Computed values

Within MACE-MPA-0 (machine-learned potential), SrCaSc$_{2}$N$_{2}$O$_{2}$ [Pm, #6] is found to have a volume per atom of 17.0 Å³ per atom. the actinium lanthanum thallium selenide AcLaTl$_{2}$Se$_{4}$ [P2/m, #10] was studied in HSE, where its heat of formation equals -1.61 eV/atom. Y2O2BrI [P4mm] (+6.75% shear strain between [110] and [001]) was studied in TPSS, where its theoretical band gap equals 3.70 eV. In$_{4}$SbN$_{3}$ [P$\bar{4}$3m, #215] was studied in GGA-PBEsol, where its volume per atom equals 19.4 Å³ per atom. the calcium strontium sulfide CaSr$_{3}$S$_{4}$ [P4/mmm, #123] (+3% isotropic strain within the (100) plane) was studied in GGA-PBEsol, where its volume per atom equals 26.7 Å³ per atom. the niobium nickel arsenide NbNiAs [P$\bar{6}$2m, #189] was studied in MACE-MPA-0 (machine-learned potential), where its incompressibility equals 205 GPa. CaPb2MoO6 [C2/m] was studied in GGA-PBEsol, where its effective mass of electrons equals 0.78 m₀. MgGa2SiN4 [I-42m] (at 3 GPa) was studied in DFT-LDA, where its volume per atom equals 10.8 Å³ per atom. K$_{2}$Au$_{2}$SeS [Pmc2$_{1}$, #26] was studied in HSE (remark: doubtful: it includes the strain energy of another functional's geometry), where its formation energy referenced to the Pnma phases of KAuS and KAuSe equals 0.285 meV/atom. Within SevenNet-0 (machine-learned potential), wurtzite indium monoantimonide [P6$_{3}$mc, #186] ([0001], [1$\bar{1}$00] shear strain component = +1.5%) is found to have a lowest optical-branch frequency at the BZ center (negative for an imaginary mode) of 37.25 cm-1. the Au-Ag compound Au$_{4}$Ag [I4/mmm, #139] was studied in r²SCAN, where its density of electronic states g(E) within roughly 0.2 eV on either side of the Fermi level equals 0.280 states/eV per atom, its direction-averaged Drude plasma frequency equals 8.732 eV, its in-plane Drude plasma frequency equals 9.057 eV, its c-axis Drude plasma frequency equals 8.043 eV, its ⟨ρλ⟩ (orientational average) equals 8.972 10⁻¹⁶ Ω m² and its ab-plane ρ × λ equals 8.332 10⁻¹⁶ Ω m². Within TM, Mg2PN3 [Cmc21] is found to have a volume per atom of 10.7 Å³ per atom. Experimentally, it has a volume of 10.87 Å³/atom (diffraction). the lanthanum indium germanide LaInGe [C2/m, #12] was studied in r²SCAN, where its heat of formation equals -0.68 eV/atom. Ga$_{2}$Al$_{3}$P$_{3}$Sb$_{2}$ [R3m, #160] was studied in SevenNet-l3i5 (machine-learned potential), where its heat of formation equals -0.35 eV/atom. Within r²SCAN, the cesium barium strontium chloride Cs$_{2}$BaSrCl$_{6}$ [P4/m, #83] (remark: doubtful) is found to have a harmonic mean of the directional hole effective masses of 1.905 m₀. the thallium titanium bromide Tl$_{2}$TiBr$_{6}$ [C2/m, #12] (lattice fixed to that of Tl$_{2}$ZrBr$_{6}$) was studied in r²SCAN (remark: without LO-TO splitting), where its top zone-centre optical mode equals 246 cm-1. Within r²SCAN, the Y-Zn-Ga compound Y$_{2}$ZnGa$_{3}$ [P3m1, #156] is found to have a phonon-limited in-plane resistivity ρ$_{ab}$ at 300 K of 75.22 μΩ cm, a phonon contribution to the c-axis resistivity at 300 K of 129.3 μΩ cm, an electron-phonon mass enhancement parameter λ of 1.421 and a 300 K electron mean free path of 2.700 nm. the Sc-Fe-Pt compound ScFePt$_{2}$ [C2/m, #12] was studied in r2SCAN+rVV10, where its density of electronic states g(E) within roughly 0.4 eV on either side of the Fermi level equals 0.520 states/eV per atom, its spin polarization near the Fermi level equals -72.82 % and its largest on-site spin moment equals 3.002 μB. In$_{2}$PBi [I$\bar{4}$2d, #122] was studied in r²SCAN, where its unit-cell edge length a equals 6.341 Å, its unit cell dimension c equals 12.50 Å, its ρ$_{calc}$ equals 6.205 g/cm3 and its average nearest-neighbor distance equals 2.664 Å. Within HISS, KCdSbBrCl$_{5}$ [P1, #1] is found to have a theoretical min. direct gap of 4.559 eV. Sn3Ge3Si2 [P3m1] was studied in optB88-vdW, where its volume per atom equals 27.6 Å³ per atom. Within HSE, CuZnAlSe3 [Cm] is found to have an effective mass of electrons of 0.15 m₀. Within DFT-LDA, LaYSb$_{2}$B$_{2}$N$_{2}$ [P4mm, #99] is found to have a volume per atom of 17.3 Å³ per atom. Within SevenNet-0 (machine-learned potential), La2Pd2PNO2 [P4mm] (remark: doubtful: it relaxed to a cell whose proportions differ from the given one's by over 8%) is found to have a heat of formation of -1.58 eV/atom.